Calculated properties

* zinc-blende ZnS (space group F-43m), +4.5% shear strain between [110] and [001]: r²SCAN+D3(BJ)-ATM calculated energy band gap 2.60 eV [measured: unstrained ZnS (zincblende, F-43m): band gap 3.68 eV (300 K)]
* TlCdBiCl6 (space group No. 149): r2SCAN calculated energy band gap 3.96 eV
* Na2LiRhCl6 (space group No. 146): DD-r²SCANH calculated energy band gap 5.64 eV
* Ga2NAs (space group No. 156), +1% biaxial strain in the (0001) plane, other dimensions held: PBEsol calculated energy band gap 0.00 eV
* Nb3WAl2 (space group No. 123): r2SCAN calculated energy band gap 0.00 eV
* K2ZrCl2I4 (space group No. 12): evGW@r²SCAN calculated energy band gap 4.52 eV
* HgSbOSe (space group No. 5): HSE06 calculated energy band gap 1.37 eV
* Ti2Zr2N3 (space group C2/m), on the lattice of Ti2V2N3: rSCAN calculated energy band gap 0.00 eV
* rhombohedral BTO, +0.8% biaxial strain in the (0001) plane: r²SCANh calculated energy band gap 3.76 eV [measured: unstrained BaTiO3 (P4mm): band gap 3.4 eV]
* B2NP (space group No. 160), +1.5% biaxial strain in the (0001) plane, other dimensions held: LAK calculated energy band gap 1.13 eV
* chalcopyrite beryllium silicon nitride: evGW0@r²SCAN calculated energy band gap 5.24 eV
* 4H-tin disulfide, +2.25% shear strain between [1-100] and [11-20]: HSE06+D3 calculated energy band gap 2.18 eV [measured: unstrained SnS2 (4-layer polytype, P63mc): band gap 2.22 eV (optical absorption)]
* CaZn2Al2Se6 (space group No. 1): HSE06 calculated energy band gap 2.84 eV
* MgGeAs2O8 (space group No. 12): LDA calculated energy band gap 2.06 eV
* TiRh4Zn2Ge (space group No. 123): LDA+SOC calculated energy band gap 0.00 eV
* SrBi2O4 (space group No. 166), +4.5% uniaxial strain along [11-20]: CAM-B3LYP calculated energy band gap 5.60 eV
* LaCoZn (space group No. 187): HSE06 calculated energy band gap 0.00 eV
* RuCo2Ag (space group No. 156), at 3 GPa: r2SCAN calculated energy band gap 0.00 eV
* tungstenite (tungsten disulfide) (space group No. 194), -4.5% uniaxial strain along [1-100], other dimensions held: HLE16 calculated energy band gap 1.47 eV [measured: unstrained WS2 (2H, P63/mmc): band gap 1.35 eV (single crystal, 300 K, indirect, optical absorption)]
* ordered Sn0.75Ge0.25O2 (space group No. 115), +2% biaxial strain in the (110) plane: r2SCAN calculated energy band gap 1.50 eV
* Sr2SnI6 (space group C2/m), +3% biaxial strain in the (001) plane, other dimensions held: HSE06+D3(BJ) calculated energy band gap 2.94 eV
* CeFeGe3 (space group No. 107), -2% uniaxial strain along [001]: PBEsol calculated energy band gap 0.00 eV [measured: unstrained CeFeGe3 (I4mm): band gap 0 eV (a metal, no gap)]
* LaPtZn2 (space group No. 160): WC calculated energy band gap 0.00 eV
* Mg2NiN2 (space group C2/m): HSE06 (remark: doubtful) calculated energy band gap 0.94 eV